Simulation summary

Task: estimate the PBEsol result for BaFe₂S₄ (space group P6₃22) (+2% strain along the [112̄0] axis, no transverse cell relaxation).
Answer: theoretical band gap E_g 0.48 eV

Q: What does r²SCANh give for NaAgB2H8 (space group P3m1)?
A: The theoretical band gap E_g is 4.58 eV.

Task: estimate the LDA result for alpha-Ga₂O₃ (ε_biax = +2% in the (0001) plane).
Answer: theoretical band gap E_g 2.30 eV
As measured, unstrained Ga2O3 (α, corundum, R-3c) has a band gap of 5.1 eV.

Q: What does HSEsol give for GeC₇ (space group P4̄3m) (ε_biax = +0.5% in the (001) plane)?
A: The theoretical band gap E_g is 3.19 eV.

Task: estimate the PBE result for ordered Sn₀.₅Si₀.₅O₂ (space group F4̄3m).
Answer: theoretical band gap E_g 2.89 eV

Task: estimate the PBE result for Sr₂BiTaO₆ (space group I4/m) (lattice fixed to that of Sr₂BiVO₆).
Answer: theoretical band gap E_g 2.61 eV

Q: What does HSE06 give for VNi₂AlO₆ (space group R3)?
A: The theoretical band gap E_g is 1.77 eV.

Q: What does HSE06@PBE give for Na₂Zn₂CSe (space group P4mm)?
A: The theoretical band gap E_g is 1.20 eV.

Q: What does LDA give for Bi4S3Te3 (space group P2/m)?
A: The theoretical band gap E_g is 0.00 eV.
In experiments on Bi2Te1.5S1.5 (alloy, R-3m), the band gap is 0.2 eV (ARPES at 10-80 K).

Task: estimate the PBEsol result for CuPt-ordered Ga₀.₅Al₀.₅As (at 1.5 gigapascals).
Answer: theoretical band gap E_g 0.73 eV

Q: What does LDA give for ordered Si₂.₅Ge₀.₅N₄ (space group Cc) (ε_biax = +2% in the (001) plane)?
A: The theoretical band gap E_g is 3.82 eV.

Q: What does PBEsol give for orthorhombic BaTiO₃ ((001) in-plane biaxial strain of -2.4%, no out-of-plane cell relaxation)?
A: The theoretical band gap E_g is 1.94 eV.
In experiments on unstrained BaTiO3 (P4mm), the band gap is 3.25 eV.

Q: What does LDA give for ordered CoGe₀.₅Si₀.₅ (space group P2₁/m) (lattice fixed to that of Pd₂GeSi)?
A: The theoretical band gap E_g is 0.00 eV.

Q: What does PBE give for Cs₂NaFeF₆ (space group Fm3̄m)?
A: The theoretical band gap E_g is 1.80 eV.

Q: What does MS2 give for MnP-type IrSi (space group Pnma) (at 10 GPa)?
A: The theoretical band gap E_g is 0.00 eV.

Q: What does PBE give for Hf₃Si₃N₈ (space group P6̄) (lattice fixed to that of Ge₃Si₃N₈)?
A: The theoretical band gap E_g is 1.32 eV.

Q: What does LDA give for BaI₂ (space group P3̄m1)?
A: The theoretical band gap E_g is 3.28 eV.

Task: estimate the HSE06@PBE result for PbSi₂N₄ (space group Cc).
Answer: theoretical band gap E_g 1.93 eV

Task: estimate the PBEsol result for K₂CdSe₂O₆ (space group R3̄m) (ε_biax = +0.5% in the (0001) plane).
Answer: theoretical band gap E_g 3.59 eV
When unstrained K2CdSe2O6 (R-3m) is measured, the band gap is 4.77 eV (powder, UV-vis diffuse reflectance).

Task: estimate the LDA (VWN) result for Co₃PdSi₄ (space group R3).
Answer: theoretical band gap E_g 0.00 eV

Task: estimate the HSE06@PBE result for SnC (space group P3m1).
Answer: theoretical band gap E_g 1.61 eV

Q: What does PBEsol give for an atomically thin sheet of PtSe₂ (-2.4% in-plane uniaxial strain perpendicular to the shortest lattice vector)?
A: The theoretical band gap E_g is 1.21 eV.

Q: What does optB88-vdW give for WPI (space group P-6m2)?
A: The theoretical band gap E_g is 0.00 eV.

Q: What does HSE06@PBE give for BN (space group F4̄3m) (ε_biax = -2% in the (001) plane)?
A: The theoretical band gap E_g is 5.62 eV.
In the lab, unstrained BN (cubic, F-43m) shows a band gap of 6.0 eV (uncertainty 0.5 eV, X-ray emission spectra).